Calculated properties

We ran r2SCAN meta-GGA on La6InAgZn4 [I4/mmm, no. 139] (-1.2% [001] uniaxial strain) (remark: without LO-TO splitting) and found that its highest Γ-point phonon frequency is 132 cm-1.
We ran DFT (PBEsol) on TaWIr6 [P4/mmm, no. 123] and found that its elastic modulus C33 is 621.4 GPa, its elastic modulus C44 is 278.0 GPa, its Poisson's ratio νH in the Hill approximation is 0.236, its longitudinal sound velocity vl (polycrystalline) is 5.609 km/s, its S-wave velocity of the polycrystalline material is 3.299 km/s and its Debye temperature from elastic wave velocities is 446.4 K.
We ran PET-OMat-S (machine-learned potential) on YNiGe2 [Amm2, no. 38] and found that its formation energy from the elements is -0.4 eV per atom.
We ran HSE06 hybrid DFT on ordered In0.4Ga0.6N [I-4m2, no. 119] and found that its theoretical band gap Eg is 1.6 eV. In experiments on In0.4Ga0.6N (alloy, P63mc), the band gap is 2.05 eV (film, optical transmission).
We ran DFT (PBEsol) on Y2CuTe [R3m] and found that its Debye temperature from elastic wave velocities is 233.9 K.
We ran SevenNet-l3i5 (machine-learned potential) on NaLuAs2O6 [R3, no. 146] and found that its volume per atom is 14 Å^3/atom.
We ran PET-OMat-S (machine-learned potential) on CaFe3ZnAl [P2/m, no. 10] and found that its volume per atom is 16 Å^3/atom.
We ran DFT (PBEsol) on In3NPSb [Cm, no. 8] and found that its theoretical band gap Eg is 0.0 eV.
We ran SG4 on CoGe2 [I4/mcm, no. 140] and found that its density of states within about 0.4 eV of the Fermi energy is 0.449 states/eV per atom.
When VS2 [P63mc, no. 186] is calculated with r2SCAN+rVV10 (remark: not the ground state; doubtful), the lowest Γ-point phonon frequency excluding acoustic modes (imaginary reported as negative) is 31.00 cm-1.
We ran DFT-LDA on SrZnW2O8 [I-4, no. 82] and found that its theoretical smallest valence-to-conduction band gap at the same k-point is 2.480 eV.
When NiCo4Pd [P2/m, no. 10] is calculated with DFT (PBEsol), the K0 is 231 GPa.
We ran HSE06 hybrid DFT on KMgRhCl6 [P312, no. 149] (lattice parameters set to RbMgRhCl6 values) and found that its theoretical smallest valence-to-conduction band gap at the same k-point is 3.632 eV.
When Sn2CGe [P63mc, no. 186] is calculated with LDA+SOC (remark: doubtful: it includes the strain energy of another functional's geometry), the formation energy from the elements is 0.7 eV per atom.
When MgPbHg2S4 [Cm, no. 8] is calculated with r2SCAN meta-GGA, the formation energy from the elements is -0.6 eV per atom.
We ran TM on YIn2S3 [P-3m1, no. 164] and found that its formation energy from the elements is -1.1 eV per atom.